Calculations on BaSr3Au2O4I2 in Cm with r²SCAN yield a formation energy of -2.13 eV atom⁻¹.
Calculations on La2CuZn in R3m with HSE06+D3(BJ) (remark: doubtful: it relaxed to a cell whose proportions differ from the given one's by over 8%) yield a formation energy of -0.16 eV atom⁻¹.
With GGA-PBEsol, we obtain for MgZn3SSe3 in Cm a formation energy of -0.83 eV atom⁻¹.
Calculations on Cd2Zn3Se4Te in Imm2 with PET-MAD-S 1.6+D3(BJ) (machine-learned potential) yield a formation energy of -0.74 eV atom⁻¹.
With RPA@r²SCAN, we obtain for KTO in Pm-3m (started as P4mm) (remark: doubtful: it includes the strain energy of another functional's geometry) a formation energy of -2.88 eV atom⁻¹. When it is measured, the formation enthalpy is -1408 kJ/mol (perovskite, powder, calorimetry).
Calculations on Sb4Al4NAs7 in R3m with HSE06 yield a formation energy of -0.04 eV atom⁻¹.
With revTPSS, we obtain for MgSO4 in I-4 a formation energy of -1.90 eV atom⁻¹. When MgSO4 (Cmcm) is measured, the formation enthalpy is -1284.9 kJ/mol (298 K).
With LDA, we obtain for HfMoZrCN2 in Cmcm (remark: doubtful: it includes the strain energy of another functional's geometry) a formation energy of -1.41 eV atom⁻¹.
With GGA-PBEsol, we obtain for Rb2SrSnPbSe4 in Cm a formation energy of -1.05 eV atom⁻¹.
Calculations on NbSi in Fm-3m with MACE-MPA-0 (machine-learned potential) yield a formation energy of -0.23 eV atom⁻¹.
With BLYP, we obtain for Ta2NbC3 in P4/nmm a formation energy of -0.65 eV atom⁻¹.
With HSE06, we obtain for Ca2Cu2SbAs in P-6m2 a formation energy of -0.85 eV atom⁻¹.
Calculations on In2Ga2AsP3 in R3m with vdW-DF-cx (remark: doubtful: it includes the strain energy of another functional's geometry) yield a formation energy of -0.12 eV atom⁻¹.
With vdW-DF2, we obtain for MgMoSe4 in P2/c a formation energy of -0.53 eV atom⁻¹.
Calculations on Sc2TiO in P63/mmc with GGA-PBEsol yield a formation energy of -1.49 eV atom⁻¹.
Calculations on LaAgZnAl2 in I-4m2 with HSE06 yield a formation energy of -0.43 eV atom⁻¹.